Calculated properties

Y3LuO6 in R3 (+3.6% biaxial strain in the (0001) plane) was studied in GGA-PBE, where its calculated electronic band gap equals 3.85 eV.
Hf3ZrO8 in P-4m2 (+2% biaxial strain in the (100) plane) was studied in AM05, where its calculated electronic band gap equals 4.25 eV.
Within r2SCAN meta-GGA, SnTiN2 in R-3m (at 15 GPa) (remark: doubtful) is found to have a D(E) averaged from about 0.2 eV below to about 0.2 eV above E_F of 0.158 states/eV per atom.
Within PET-OMat-S (machine-learned potential), Cu3Au-type MnPt3 (at 3 GPa) is found to have a volume per atom of 14.9 Å^3/atom. As measured, MnPt3 (Pm-3m) at ambient pressure has a volume of 14.80 Å³/atom (diffraction).
ScAlO3 in R3 was studied in GGA-PBEsol, where its volume per atom equals 10.3 Å^3/atom. In experiments on ScAlO3 (Pnma), the volume is 9.30 Å³/atom (283 K, diffraction).
Within PET-OMat-S+D3(BJ) (machine-learned potential), HfSn3S3Se5 in Pm is found to have a formation enthalpy of -0.67 eV atom⁻¹.
BN in P6_3/mmc (+3.6% biaxial strain in the (0001) plane) was studied in optB88-vdW, where its electron effective mass m* equals 0.49 m₀.
Fe2PtPd in Cmcm was studied in WC (remark: doubtful: it includes the strain energy of another functional's geometry), where its ΔE relative to the Pmmm configuration equals 0.287 meV/atom.